- NaCrTi₂O₆ [Cmmm]: r2SCAN+U cell volume per atom 11.0 A^3/atom
- Cs₂Sn₂Se₂S₃ [P-43m]: r2SCAN+rVV10 cell volume per atom 41.2 A^3/atom
- EuMg3SiN4 [I41/a]: r2SCAN cell volume per atom 12.4 A^3/atom; vs measured: volume = 12.47 Å³/atom (293 K, diffraction)
- Ti₂Be [P4/nmm]: r2SCAN+rVV10 cell volume per atom 14.7 A^3/atom
- Mn₄F₁₃ [P1]: r2SCAN+rVV10 cell volume per atom 12.4 A^3/atom
- Sr₂ZnAs₂ [Cmc2₁]: HSE06 cell volume per atom 27.4 A^3/atom
- RbAuS₃ [C2/c]: r2SCAN+rVV10 cell volume per atom 26.6 A^3/atom
- MnBr₂ [P-31m]: r2SCAN cell volume per atom 25.9 A^3/atom
- Gd₄Si₂Bi [I-42d]: r2SCAN cell volume per atom 26.7 A^3/atom
- LaSeI [Pnma]: PBE cell volume per atom 31.7 A^3/atom
- RuBe₂ [P-62m]: r2SCAN cell volume per atom 9.5 A^3/atom
- BaLuF₅ [P4/nbm]: r2SCAN cell volume per atom 13.8 A^3/atom
- Si₃(NH₃)Cl₁₁N [P3]: r2SCAN+D4 cell volume per atom 32.0 A^3/atom
- PdGa [Pm-3m]: PBE cell volume per atom 15.1 A^3/atom; vs measured: PdGa (P213): volume = 14.68 Å³/atom (295 K, diffraction)
- K₂AgCuO₄ [Pmmm]: r2SCAN+rVV10 cell volume per atom 14.5 A^3/atom
- MgCr₃O₆ [R3]: r2SCAN cell volume per atom 9.6 A^3/atom
- Tm₆AuSiN₂ [R32]: r2SCAN cell volume per atom 19.6 A^3/atom
- Ti₂Ta₃Ir₃ [P6₃/mcm]: r2SCAN cell volume per atom 16.4 A^3/atom
- CoS [F-43m]: r2SCAN+rVV10 cell volume per atom 17.4 A^3/atom; vs measured: CoS (P63/mmc): volume = 12.66 Å³/atom (diffraction)
- BaRuVF₉ [R3m]: r2SCAN+rVV10 cell volume per atom 16.4 A^3/atom
- Ba₃TiTe₅ [P6₃/mcm]: PBE cell volume per atom 34.0 A^3/atom
- LiY₂Tl [Fm-3m]: r2SCAN cell volume per atom 26.0 A^3/atom
- SnI₂F₂ [C2/m]: r2SCAN+rVV10 cell volume per atom 27.5 A^3/atom
- RbFeZnAs₂ [I-4m2]: r2SCAN+rVV10 cell volume per atom 23.2 A^3/atom
- LaPdAl [P-62m]: r2SCAN cell volume per atom 22.0 A^3/atom
- Cs2MgBr4 [Pnma]: HSEsol cell volume per atom 39.3 A^3/atom
- Y₂RhTl₈ [P4/mmm]: r2SCAN cell volume per atom 25.4 A^3/atom
- YIr₃Ga₂ [P6/mmm]: r2SCAN cell volume per atom 17.0 A^3/atom
- OsTe2 [Pa-3]: r2SCAN+rVV10 cell volume per atom 22.0 A^3/atom; vs measured: volume = 21.81 Å³/atom (diffraction)
- AgSbS₂ [P2/c]: r2SCAN+rVV10 cell volume per atom 24.5 A^3/atom; vs measured: AgSbS2 (C2/c): volume = 23.17 Å³/atom (diffraction)
- ZnHfN₂ [P3m1]: PBEsol cell volume per atom 11.9 A^3/atom
- Cs₅Fe₂P₄ [C2]: r2SCAN cell volume per atom 36.2 A^3/atom